DFT results

compound & space group & system & experiment & theory & remark & result \\
\hline
Sc2InN3 & P-3m1, no. 164 & - & - & DFT (r2SCAN) & doubtful: it includes the strain energy of another functional's geometry & formation energy -1.44 eV per atom \\
Ti6CSi2 & P-62m, no. 189 & - & - & DFT (PBEsol) & - & density of states within about 0.4 eV of the Fermi energy 0.562 states/eV per atom \\
(0001) α-quartz SiO2 surface & P3_221, no. 154 & slab thickness = 5.5 Å & SiO2 (quartz, P3121): mean surface energy = 0.78 J/m² (powder) & DFT (PBEsol) & - & surface energy 2.34 J/m2 \\
(010) Ru3NiPt2Al6 surface & Cmmm, no. 65 & slab thickness = 6.4 Å & - & DFT (r2SCAN) & - & calculated bandgap energy 0.00 eV \\
YScCo4B4 & P4/mmm, no. 123 & La atom occupying an Y lattice site (La_Y), on 1 of 4 sublattice sites & - & r2SCAN+SOC & doubtful: it includes the strain energy of another functional's geometry & substitutional energy 0.84 eV \\
Pt3In5Ga & I-4m2, no. 119 & - & - & PET-OMat-S (machine-learned potential) & - & shear modulus (VRH average) 22.79 GPa; Young's modulus E in the Hill approximation 62.97 GPa; elastic stiffness constant C11 121.2 GPa; elastic stiffness constant C12 71.90 GPa; elastic stiffness constant C13 73.63 GPa; elastic stiffness constant C33 117.1 GPa \\
ordered Ge0.25Si1.75C & P3m1, no. 156 & - & - & optB88-vdW & - & density of states within about 0.4 eV of the Fermi energy 0.190 states/eV per atom \\
TaMoS4 & P-6m2, no. 187 & I atom occupying a S lattice site (I_S) (next to 3 Ta), on 1 of 16 sublattice sites & - & DFT-LDA & - & density of states within about 0.4 eV of the Fermi energy 0.258 states/eV per atom \\
Mg3Sb2 & C2/m, no. 12 & - & Mg3Sb2 (P-3m1): volume = 26.18 Å³/atom (diffraction) & DFT (PBE) & - & volume 26.6 A^3/atom \\
ZrO2 & P42/nmc & - & volume = 11.16 Å³/atom (diffraction) & revPBE & - & volume 11.8 A^3/atom \\
Ge4SSeTe2 & Pm, no. 6 & freestanding sheet, 1 layer thick & - & DFT-LDA & - & calculated smallest valence-to-conduction band gap at the same k-point 0.542 eV \\
YB2C2 & C2/m, no. 12 & O atom occupying a B lattice site (O_B), on 1 of 12 sublattice sites & - & MACE-MPA-0 (machine-learned potential) & - & substitutional energy 0.73 eV \\
(110) ordered Ba0.5Ca0.5Si2 surface & C222_1, no. 20 & slab thickness = 13.0 Å & - & BLYP & doubtful: it includes the strain energy of another functional's geometry & surface energy 0.40 J/m2 \\
GeSnSSe & R3m & neutral Ge vacancy, 28-atom cell, from the pure elements & - & optB88-vdW & doubtful: it includes the strain energy of another functional's geometry & formation energy E_f 0.59 eV \\
InGa2P2As & Cm, no. 8 & - & - & DFT (r2SCAN) & - & formation energy -0.44 eV per atom \\
TiZrNTe2 & R3m, no. 160 & freestanding sheet, 3-layer slab & - & DFT-LDA & - & density of states within about 0.2 eV of the Fermi energy 0.386 states/eV per atom \\
pyrite-type PdAs2 & - & Sn atom occupying an As lattice site (Sn_As), on 1 of 16 sublattice sites & - & DFT (r2SCAN) & - & substitutional energy 0.59 eV \\
ordered PbS0.5Se0.5 & P3m1, no. 156 & - & - & MACE-MPA-0 (machine-learned potential) & - & formation energy -0.47 eV per atom \\
FeNi4 & C2/m & - & - & MACE-MPA-0 (machine-learned potential) & without LO-TO splitting & ω_max(Γ) 252 1/cm \\
(10-10) Sc2Pb surface & P6_3/mmc, no. 194 & slab thickness = 4.4 Å & - & DFT-LDA & doubtful: it includes the strain energy of another functional's geometry & surface energy 1.35 J/m2 \\
(001) AlTaO4 surface & P2/c, no. 13 & slab thickness = 7.3 Å & - & HSE06@PBE & - & calculated smallest valence-to-conduction band gap at the same k-point 4.857 eV \\
PdNiGeSi & Pmn2_1, no. 31 & - & - & MACE-MPA-0 (machine-learned potential) & - & lowest optical phonon frequency at Γ (imaginary shown as negative) 89.30 1/cm \\
GeSb2SeTe3 & Cm, no. 8 & - & - & DFT-LDA & doubtful: the gap is so narrow that the bands may be inverted & mh* (harmonic average over directions) 0.102 m₀ \\
(010) Sr2CN2Cl2 surface & C2/m, no. 12 & slab thickness = 10.6 Å & - & DFT (PBEsol) & - & calculated smallest valence-to-conduction band gap at the same k-point 3.293 eV \\
LaYGeO5 & Pc, no. 7 & neutral vacancy on the Ge sublattice (V_Ge) (site 1 of 2), calculated in a cell of 32 atoms & - & DFT (r2SCAN) & - & total spin magnetic moment of the cell 2 μ_B; largest on-site spin moment 0.705 μ_B \\
ordered Mg0.5Cd0.5Te & P3m1, no. 156 & Bi atom occupying a Te lattice site (Bi_Te) (next to 3 Cd and 1 Mg), on 1 of 18 sublattice sites & - & optB88-vdW & doubtful: the moment doesn't fit the electron count, so bands are partly filled on this k-mesh & total spin magnetic moment of the cell 0.718 μ_B; largest on-site spin moment 0.281 μ_B \\
(110) thortveitite-type Cd2V2O7 surface & - & slab thickness = 5.5 Å & - & B3LYP & - & calculated bandgap energy 4.36 eV \\
MgZn4O5 & R3m & neutral O vacancy (site 1 of 5), 30-atom cell, from the pure elements & - & DFT (PBEsol) & - & formation energy E_f 5.41 eV \\
L11 PtPd & - & Au atom occupying a Pt lattice site (Au_Pt), on 1 of 16 sublattice sites & - & DFT (r2SCAN) & doubtful: it includes the strain energy of another functional's geometry & substitutional energy 0.24 eV \\
Hf3N2 & C2/m, no. 12 & - & - & DFT (PBE) & - & density of states within about 0.4 eV of the Fermi energy 0.366 states/eV per atom \\
Ti4Ge2Ni3Si3 & C2, no. 5 & - & - & MACE-MPA-0 (machine-learned potential) & - & highest Gamma-point phonon wavenumber of the calculated cell 332.6 1/cm \\
alpha-GeSe & Pnma, no. 62 & freestanding sheet, 2-layer slab & GeSe (Pnma): band gap = 1.26 eV (nanostructure, 4 layers, diffuse reflectance) & GLLB-SC & - & calculated bandgap energy 1.78 eV \\